Calculations on KCu2NbSe4 (space group Ama2) (-2.4% biaxial strain in the (001) plane) with MACE-MPA-0 (machine-learned potential) yield a volume of 26.5 Å³ per atom. In experiments on unstrained KCu2NbSe4 (Ama2), the volume is 25.42 Å³/atom (diffraction). With DFT (PBEsol), we obtain for Co1 Cu2 Ti1 (space group P4mm, tetragonal) a volume of 12.1 Å³ per atom. With PET-OMAD-S (machine-learned potential), we obtain for ordered Sn0.25Si0.25Ge0.5 (space group Cm, monoclinic) ((100)-plane biaxial strain: -2%) a volume of 24.0 Å³ per atom. With r2SCAN+D3(BJ), we obtain for Br1 Mo1 Te4 (space group P-1, triclinic) a volume of 30.4 Å³ per atom. Calculations on O4 Ti1 W1 (space group Cmmm, orthorhombic) with PET-OMat-S (machine-learned potential) (remark: doubtful: it relaxed to a cell whose proportions differ from the given one's by over 8%) yield a volume of 11.5 Å³ per atom. Calculations on NiO (space group R-3m) (-1% uniaxial strain along [11-20]) with rigid-ion Morse (force field) yield a volume of 9.1 Å³ per atom. As measured, unstrained NiO (Fm-3m) has a volume of 9.11 Å³/atom (diffraction). Calculations on MnFeIn4O8 (space group F-43m) (+2% biaxial strain in the (001) plane) with MACE-MPA-0 (machine-learned potential) (remark: not the ground state) yield a volume of 14.0 Å³ per atom. With PET-OMat-S (machine-learned potential), we obtain for C1 Ge5 Sn2 (space group R3m, rhombohedral) a volume of 23.4 Å³ per atom. Calculations on Be (space group P63/mmc, hexagonal) ((0001)-plane biaxial strain: +1.6%) with revPBE yield a volume of 8.4 Å³ per atom. Measurements on unstrained Be (P63/mmc) find a volume of 8.11 Å³/atom (diffraction). With DFT (PBEsol), we obtain for clinoenstatite (MgSiO3) (space group P21/c) a volume of 10.4 Å³ per atom. Experimentally, MgSiO3 (P21/c) has a volume of 10.45 Å³/atom (diffraction). With GFN1-xTB (tight binding), we obtain for Si11 Sn1 (space group C222, orthorhombic) a volume of 17.2 Å³ per atom. Calculations on Bi3 Ga2 In1 (space group P3m1, trigonal) with DFT (PBE) yield a volume of 35.7 Å³ per atom. With SevenNet-0+D3(BJ) (machine-learned potential), we obtain for Hf1 O8 Si1 Zr2 (space group Pmm2, orthorhombic) a volume of 10.7 Å³ per atom. Calculations on Au4 In1 Sb1 (space group R3, rhombohedral) with DFT (PBEsol) yield a volume of 19.7 Å³ per atom. With DFT (PBE), we obtain for Cd1 Mn1 Te2 (space group P4/mmm, tetragonal) (remark: not the ground state) a volume of 26.6 Å³ per atom. With DFT (PBE), we obtain for C2 Ta1 V1 (space group P-6m2, hexagonal) (uniaxial strain ∥ [0001]: +1%) a volume of 10.2 Å³ per atom. With DFT (PBE), we obtain for B4 Ho1 Ni1 (space group I4/mmm, tetragonal) a volume of 10.0 Å³ per atom. Calculations on ordered Ta1.5Nb0.5O5 (space group Amm2, orthorhombic) with DFT (PBEsol) yield a volume of 17.2 Å³ per atom. Calculations on W4Mo (space group C2/m) (+2.4% biaxial strain in the (100) plane) with DFT (PBEsol) yield a volume of 16.1 Å³ per atom. Calculations on Co2 Cu3 K8 O10 (space group Cm, monoclinic) with PBE+U yield a volume of 17.6 Å³ per atom. With DFT-LDA, we obtain for Fe2 Ni1 Pt1 (space group Pmm2, orthorhombic) ((010)-plane biaxial strain: -1%) a volume of 11.7 Å³ per atom. With PET-MAD-S 1.6 (machine-learned potential), we obtain for ordered Hf0.25Zr0.75O2 (space group P-4m2, tetragonal) a volume of 11.3 Å³ per atom. Calculations on Y2Sc3N5 (space group C2/m) (-0.8% uniaxial strain along [100]) with MACE-MPA-0 (machine-learned potential) yield a volume of 12.8 Å³ per atom. With DFT (PBEsol), we obtain for O6 Sn1 Sr2 Ti1 (space group P4/mmm, tetragonal) (under 3 GPa) a volume of 12.4 Å³ per atom.